Calculated properties

r2SCAN+rVV10 gives LiO6Pb2Sc [R3, #146] (uniaxial strain ε = +1.6% along [11-20]) an energy relative to the unstrained cell of 1.502 meV/atom and a uniaxial stress, positive in tension of 2.443 GPa.
GGA-PBEsol predicts that La3YO [Pm-3m] (at 0.5 GPa) has a volume of 26 Å³/atom.
HSE06+D3(BJ) predicts that AlGaSr2 [R3m, #160] has an elastic constant C33 of 44.28 GPa, an elastic constant C44 of 8.17 GPa, a Poisson's ratio (Hill average) of 0.241, a longitudinal speed of sound in a polycrystal of 3.950 km/s, a transverse speed of sound in a polycrystal of 2.306 km/s and an elastic Debye temperature of 235.9 K.
r²SCAN predicts that Cs5K3S2Se2 [Cm, #8] has a lattice constant a of 18.88 Å, a lattice constant b of 5.709 Å, a lattice constant c of 9.858 Å, a density of 3.185 g/cm³, a mean distance to the nearest neighbour of 3.409 Å and a β of the conventional cell of 99.97 °.
r²SCAN predicts that 4H-zinc sulfide (uniaxial strain ε = -2.4% along [11-20]) has a volume of 19 Å³/atom. As measured, unstrained ZnS (4-layer polytype, P63mc) has a volume of 19.81 Å³/atom (diffraction).
SCAN gives CLiSc [F-43m, #216] (uniaxial strain ε = +1% along [111]) an energy relative to the unstrained cell of 0.405 meV/atom and a uniaxial stress, positive in tension of 1.306 GPa.
PET-OMat-S (machine-learned potential) predicts that Ba2IrNiO6 [Fm-3m] has a volume of 14 Å³/atom.
r²SCAN predicts that AlMo3PtTi3 [R3, #146] has a volume of 16 Å³/atom.
PET-OMat-S (machine-learned potential) gives Lu2MgO6Si [R-3, #148] a lowest optical phonon at the zone centre (negative if imaginary) of 95.66 cm⁻¹.
SCAN predicts that Sc2TeS [P63/mmc] (-3.6% biaxial strain in the (0001) plane) has a volume of 20 Å³/atom.
PET-OMat-S (machine-learned potential) predicts that B2PSb [R3m, #160] (under biaxial strain of +1.5% in the (0001) plane) has an energy relative to the unstrained cell of 5.871 meV/atom and a mean in-plane stress, positive in tension of 4.088 GPa.
HSEsol predicts that Ba4BiOP [I4mm, #107] (strained +1.5% in shear between [100] and [001]) has a computed band gap of 1.0 eV.
SevenNet-l3i5 (machine-learned potential) gives C3HfNb2 [P-3m1, #164] a shear modulus (Hill average) of 165.7 GPa, a Young's modulus (Hill average) of 413.1 GPa, an elastic constant C11 of 478.0 GPa, an elastic constant C12 of 151.1 GPa, an elastic constant C13 of 179.7 GPa and an elastic constant C33 of 464.5 GPa.
GGA-PBEsol gives AuBO2 [Cc, #9] (remark: without LO-TO splitting) a highest zone-center phonon frequency of 1328 cm-1.
MS0 gives copper thiophosphate [I-42m, #121] a volume of 17 Å³/atom. In the lab, Cu3PS4 (Pmn21) shows a volume of 17.52 Å³/atom (diffraction).
r²SCAN predicts that Ag4Au4Ge [I4/mmm, #139] has a lowest optical phonon at the zone centre (negative if imaginary) of 51.31 cm⁻¹.
r²SCAN gives Bi2O2Se [I4/mmm] (+1.2% shear strain between [100] and [001]) a computed band gap of 0.8 eV.
DD-r2SCANH predicts that F3O4SbSn3 [R3, #146] has a computed smallest direct gap of 4.988 eV.
HSE gives InY3 [P4/mmm, #123] (remark: doubtful: it includes the strain energy of another functional's geometry) a formation energy of -0.3 eV/atom.
SevenNet-l3i5 (machine-learned potential) predicts that AlLiO6PbSn [R3, #146] has a shear modulus (Hill average) of 64.56 GPa, a Young's modulus (Hill average) of 161.4 GPa, an elastic constant C11 of 225.8 GPa, an elastic constant C12 of 86.07 GPa, an elastic constant C13 of 50.91 GPa and an elastic constant C33 of 163.7 GPa.
GGA-PBEsol predicts that InZr3 [Pmmm, #47] has a bulk modulus of 101 GPa.
GGA-PBEsol predicts that Fe3V [Pm-3m, #221] (uniaxial strain ε = +0.5% along [111]) (remark: doubtful) has a density of states within about 0.2 eV of the Fermi level of 0.951 states/eV per atom, a mean Fermi velocity of 3.660 10⁵ m/s, a spin polarisation near the Fermi level of -35.18 %, a largest spin moment on one atom of 1.099 μB, an energy relative to the unstrained cell of 0.339 meV/atom and a uniaxial stress, positive in tension of 2.036 GPa.
HSE predicts that Ge8S3Se4Te [R3m, #160] has a computed band gap of 0.4 eV.
SevenNet-l3i5 (machine-learned potential) predicts that Ir3Mn [P2/m, #10] has a volume of 14 Å³/atom.
r²SCAN gives Sc4BiTe4 [C2/m] a formation energy of -1.3 eV/atom.
HSE predicts that As5B2GaIn2 [Cm, #8] has a hole mass (harmonic mean over directions) of 0.147 m_e and an energy of mixing from GaB4As5 and GaIn4As5 in the Cm structure of 189.3 meV/atom.
rVV10 predicts that Al2N2Zr [R-3m, #166] (lattice parameters set to Sc2ZrN2 values) has a lowest optical phonon at the zone centre (negative if imaginary) of 92.83 cm⁻¹.
GGA-PBEsol gives CaMg3 [Pm-3m, #221] (lattice parameters set to Mg3Y values) a density of states within about 0.2 eV of the Fermi level of 0.627 states/eV per atom.
AM05 gives AuNbScTi [P4mm, #99] a computed band gap of 0.0 eV.
GGA-PBEsol gives TiGeP2O [Cc] a Poisson's ratio (Hill average) of 0.148, a longitudinal speed of sound in a polycrystal of 3.317 km/s, a transverse speed of sound in a polycrystal of 2.132 km/s and an elastic Debye temperature of 261.2 K.
LDA gives PRb3Se4 [I-43m, #217] a computed band gap of 1.7 eV.
r²SCAN gives AlCu2S2Se2Tl [P1, #1] a formation energy of -0.6 eV/atom.